formula; symmetry; theory; result; observed
thallium lead iodide; Cmcm; DFT-HSE06; theoretical smallest valence-to-conduction band separation at the same k-point 2.86 eV; optical gap = 2.17 eV (at an unstated temperature, by optical absorption, on a single crystal)
copper(I) tetrafluoroborate; Cmcm; DFT-r2SCAN; heat of formation -2.40 eV atom⁻¹; -